Crystal; Symmetry; Case; Theory; Result; experiment
niobium carbide (NbC); P6_3/mmc; -; DFT (PBE); "cell length a 3.118 Å; unit-cell parameter c 5.346 Å; ρ 7.740 g/cm3; nearest-neighbor distance averaged over all atoms 2.242 Å; shortest interatomic distance 2.242 Å"; NbC (cubic, Fm-3m): density 7.82 g/cm³ (298 K)
Al3PAs2; Imm2; cadmium-for-aluminum substitution (next to 2 As and 2 P), 1 out of 15; DFT (r2SCAN); "cell length a 3.988 Å; cell parameter along the b axis 11.91 Å; unit-cell parameter c 5.642 Å; ⟨d⟩ from the doped site to its 4 NNs 2.583 Å; ΔV_atom/V_atom 1.357 %"; -
intermetallic RuIr2; P-3m1; -; DFT (PBE); "cell length a 2.719 Å; unit-cell parameter c 6.686 Å; ρ 18.84 g/cm3; nearest-neighbor distance averaged over all atoms 2.697 Å; shortest interatomic distance 2.697 Å"; -
Zr5C2N3; R-3m; chlorine-for-carbon substitution, 1 out of 8; DFT (PBE); "cell length a 3.307 Å; unit-cell parameter c 40.39 Å; ⟨d⟩ from the doped site to its 6 NNs 2.523 Å; ΔV_atom/V_atom 1.838 %"; -
lead zirconium titanium oxide (Pb2ZrTiO6); P4mm; copper-for-lead substitution (site 2 of 2), 1 out of 6; DFT (PBEsol); "cell length a 3.972 Å; unit-cell parameter c 8.534 Å; ⟨d⟩ from the doped site to its 4 NNs 1.969 Å; ΔV_atom/V_atom 0.383 %"; -
Zr2SSe2Te; Pm; -; PBE+D3(BJ); "cell length a 6.241 Å; cell parameter along the b axis 3.734 Å; unit-cell parameter c 6.486 Å; ρ 5.493 g/cm3; nearest-neighbor distance averaged over all atoms 2.651 Å; β angle of the conventional unit cell 90.64 deg"; -
Ti2CN; P4/mmm; germanium-for-carbon substitution, 1 out of 8; DFT (PBEsol); "cell length a 3.044 Å; unit-cell parameter c 4.309 Å; ⟨d⟩ from the doped site to its 6 NNs 2.312 Å; ΔV_atom/V_atom 4.156 %"; -
ordered Cd0.75Hg0.25Te; P3m1; -; DFT (PBEsol); "cell length a 4.591 Å; unit-cell parameter c 30.10 Å"; -
CsNbF6; R-3; -; DFT (PBEsol); "cell length a 7.974 Å; unit-cell parameter c 8.137 Å; ρ 3.777 g/cm3; nearest-neighbor distance averaged over all atoms 2.056 Å; shortest interatomic distance 1.905 Å"; a = 7.866, c = 8.162 Å (diffraction)
SiO2; C2; -; DFT (PBEsol); "cell length a 7.631 Å; cell parameter along the b axis 12.01 Å; unit-cell parameter c 4.939 Å"; -
ordered Mg0.5Zn0.5O; P3m1; silver-for-zinc substitution, 1-in-9 doping, with +0.8% equibiaxial strain parallel to (0001); DFT (PBE); "cell length a 3.326 Å; unit-cell parameter c 5.235 Å; ⟨d⟩ from the doped site to its 4 NNs 2.240 Å; ΔV_atom/V_atom 1.371 %"; -
ordered W0.25Mo0.75Te2; P-6m2; antimony-for-tellurium substitution (site 4 of 4), 12.5% Sb doping; rVV10; "cell length a 3.577 Å; unit-cell parameter c 28.42 Å; ⟨d⟩ from the doped site to its 3 NNs 2.834 Å; ΔV_atom/V_atom -1.308 %"; -
Sb2Te3; R-3m; at a (0001) biaxial strain of -1%; PBE+D3(BJ); "cell length a 4.229 Å; unit-cell parameter c 30.19 Å"; unstrained Sb2Te3 (tetradymite, R-3m): a = 4.25, c = 30.3 Å (298 K)
MgCuPI; Pmm2; -; DFT (PBE); "cell length a 3.761 Å; cell parameter along the b axis 4.347 Å; unit-cell parameter c 6.438 Å"; -
TaSTe; R3m; -; PBE+D3(BJ); "cell length a 3.467 Å; unit-cell parameter c 18.96 Å; ρ 8.595 g/cm3; nearest-neighbor distance averaged over all atoms 2.574 Å; avg. interlayer spacing 6.322 Å"; -
nickel sulfide (NiS); P4_2/mmc; -; DFT (PBEsol); "cell length a 3.275 Å; unit-cell parameter c 5.694 Å; ρ 4.934 g/cm3; nearest-neighbor distance averaged over all atoms 2.170 Å; shortest interatomic distance 2.170 Å"; NiS (millerite, R3m): density 5.374 g/cm³ (from unit cell)
LiHS; Ama2; Pb substituting for Li, 1 in 16; DFT (PBEsol); "cell length a 6.280 Å; cell parameter along the b axis 5.741 Å; unit-cell parameter c 5.234 Å; ⟨d⟩ from the doped site to its 4 NNs 2.892 Å; ΔV_atom/V_atom 3.369 %"; -
Ga3AlAsSb3; R3m; -; DFT (PBEsol); "cell length a 4.252 Å; unit-cell parameter c 41.60 Å"; -
SnSi7C8; R3m; -; DFT (PBEsol); "cell length a 3.142 Å; unit-cell parameter c 61.82 Å"; -
W2HfMoS4Se4; Pm; -; PBE+D3(BJ); "cell length a 6.417 Å; cell parameter along the b axis 3.292 Å; unit-cell parameter c 11.32 Å; ρ 7.807 g/cm3; nearest-neighbor distance averaged over all atoms 2.465 Å; β angle of the conventional unit cell 104.9 deg"; -
manganese cobalt nickel antimonide (Mn2CoNiSb2); R3m; bismuth-for-antimony substitution (next to 3 Co and 1 Ni), 1 out of 8; DFT (PBEsol); "cell length a 4.087 Å; unit-cell parameter c 20.10 Å; ⟨d⟩ from the doped site to its 4 NNs 2.561 Å; ΔV_atom/V_atom 1.086 %"; -
magnesium cadmium zinc oxide (MgCdZnO3); Imm2; copper-for-cadmium substitution, 1 out of 5; DFT (PBE); "cell length a 3.335 Å; cell parameter along the b axis 3.342 Å; unit-cell parameter c 14.42 Å; ⟨d⟩ from the doped site to its 4 NNs 2.021 Å; ΔV_atom/V_atom -2.452 %"; -
BaSc4Si3; P4/mmm; Mn substituting for Sc, 25% Mn; DFT (PBE); "cell length a 4.524 Å; unit-cell parameter c 8.843 Å; ⟨d⟩ from the doped site to its 9 NNs 2.953 Å; ΔV_atom/V_atom -5.088 %"; -
InAl7N4P4; Cm; -; DFT (r2SCAN); "cell length a 23.23 Å; cell parameter along the b axis 3.542 Å; unit-cell parameter c 6.121 Å; β angle of the conventional unit cell 103.3 deg"; -